Simulation summary

* CoCrS2Br2, sheet, +1% uniaxial strain along a shortest lattice vector: DFT (LDA) magnetization M 0.50 μB per atom
* Zr$_{3}$Fe$_{2}$Au (P4/mmm): PET-OMat-S (machine-learned potential) ΔH$_{f}$ -0.32 eV per atom
* C6H10ClNO2 (P-1): DFT (LDA) (remark: doubtful: it includes the strain energy of another functional's geometry) ΔH$_{f}$ -0.52 eV per atom
* ScCuF$_{6}$ (R$\bar{3}$m): DFT-r2SCAN ΔH$_{f}$ -2.58 eV per atom
* In$_{4}$Ga$_{2}$Te$_{3}$Se$_{3}$ (P3m1), biaxially strained by +1.2% in the (0001) plane: r²SCAN+D3(BJ) volume per atom 31.3 Å3/atom
* NiPd$_{2}$Sn$_{4}$ (Cm): HISS near-Fermi-level density of states (DOS, window half-width ≈ 0.2 eV) 0.279 states/eV per atom
* MnFeAu$_{4}$Zn$_{2}$ (P4/mmm): PET-OMat-S (machine-learned potential) elastic modulus C$_{44}$ 57.53 GPa, Voigt-Reuss-Hill Poisson ratio ν$_{VRH}$ 0.419, longitudinal wave velocity of the polycrystalline aggregate 3.307 km/s, v$_{t}$ (polycrystal) 1.234 km/s, θ$_{D}$ from elastic constants 165.5 K
* Fe$_{5}$Al$_{4}$Si (P4/mmm): DFT-r2SCAN magnetization M 0.29 μB per atom
* Cu4Sc4Se7S (Imm2), on the lattice of Cu4In4Se7S: DFT-r2SCAN reciprocal of the direction-averaged inverse hole effective mass 1.103 m0
* AuNi2InSn4 (P-3m1), -1% biaxial strain in the (11-20) plane: PET-MAD-S 1.6 (machine-learned potential) ΔE vs. the undeformed cell 1.879 meV/atom, average in-plane stress (σ$_{xx}$ + σ$_{yy}$)/2 (tensile > 0) -1.509 GPa
* NiFe (Pm$\bar{3}$m): DFT-PBEsol cell parameter a 2.808 angstrom, D$_{calc}$ 8.591 g/cm^3, average nearest-neighbor distance ⟨d$_{NN}$⟩ 2.432 angstrom [expt.: NiFe (tetrataenite, P4/mmm): density = 8.28 g/cm³]
* MgAuSb (F-43m), -1% biaxial strain in the (001) plane: r²SCAN+D3(BJ) near-Fermi-level density of states (DOS, window half-width ≈ 0.2 eV) 0.132 states/eV per atom
* NbW (Cmmm): DFT (LDA) near-Fermi-level density of states (DOS, window half-width ≈ 0.2 eV) 0.638 states/eV per atom, mean Fermi velocity ⟨v$_{F}$⟩ 7.396 10⁵ m/s
* In$_{6}$GaAlN$_{8}$ (P3m1), biaxially strained by +2.4% in the (0001) plane: HSE06@PBE calculated electronic band gap 1.12 eV
* CrB-type MnB, biaxially strained by -0.8% in the (010) plane: vdW-DF2 magnetization M 0.72 μB per atom [expt.: unstrained MnB (Cmcm): saturation moment per atom = 0.77 μB (10 K, vibrating-sample magnetometry)]
* BiSbOS2 (Cmc21): MACE-MPA-0+D3(BJ) (machine-learned potential) ΔH$_{f}$ -0.77 eV per atom